[GGA-PBEsol] ScInN2 (space group C2/m, no. 12): ε(0) = 46.5
[HSE06] Hf6ZrTiRh4 (space group I4mm, no. 107): calculated energy gap = 0.00 eV
[MACE-MPA-0 (machine-learned potential)] Hf5ZrC2 (space group C2/m, no. 12): bulk elastic modulus = 118 GPa
[HSE12s] W2B3 (space group Imm2, no. 44): lowest optical phonon frequency at Γ (imaginary shown as negative) = 151.3 cm-1
[AM05] Ta3Sn (space group P4/mmm): E_form = -0.03 eV/atom
[PBEsol+D3] Na4AgCl5 (space group R-3m, no. 166): cell volume per atom = 21.1 Å^3/atom
[LDA] LiIrGa2 (space group Fm-3m): electronic DOS in a window of about ±0.2 eV centered on the Fermi energy = 0.384 states/eV per atom, average Fermi velocity = 8.251 10⁵ m/s
[LDA] LuH2Br (space group R-3m, no. 166): cell volume per atom = 13.7 Å^3/atom
[HSE06+D3(BJ)] Al2C (space group P63/mmc, no. 194): E_form = -0.07 eV/atom
[WC] cubic perovskite rubidium magnesium chloride, -0.5% biaxial strain in the (110) plane: cell volume per atom = 25.1 Å^3/atom; vs measured: unstrained RbMgCl3 (P63/mmc): volume = 25.54 Å³/atom (diffraction)
[Stillinger-Weber (force field)] Cd3ZnSe4 (space group R3m, no. 160): cell volume per atom = 26.3 Å^3/atom
[PET-OMAD-S+D3(BJ) (machine-learned potential)] Ga2Al3As2Sb3 (space group R3m, no. 160), at 1.5 GPa: cell volume per atom = 24.9 Å^3/atom
[r²SCAN] aluminium vanadate (AlVO4) (space group Cmcm, no. 63) (remark: doubtful): electron effective mass = 2.40 mₑ
[GFN1-xTB (tight binding)] Si7C (space group Amm2), +3.38% shear strain between [100] and [001] (remark: doubtful: this method may have relaxed the cell to another structure than the given one): electronic DOS in a window of about ±0.2 eV centered on the Fermi energy = 0.145 states/eV per atom, energy difference ΔE with respect to the unstrained lattice = 1.370 meV atom⁻¹, stress in shear = 1.185 GPa
[r²SCAN] CsBe4As3 (space group P4/mmm, no. 123): bulk elastic modulus = 50 GPa
[HSE06] Sr2CoZnO2Se2 (space group P3m1, no. 156), -1% uniaxial strain along [11-20] (remark: not the ground state): a-axis lattice constant = 4.028 Å, unit-cell edge length c = 11.82 Å, crystallographic density Dx = 4.928 g/cm³, nearest-neighbor distance averaged over all atoms = 2.168 Å, minimum distance from Se to its nearest neighbors = 2.485 Å, longest Se bond length in the first coordination shell = 2.517 Å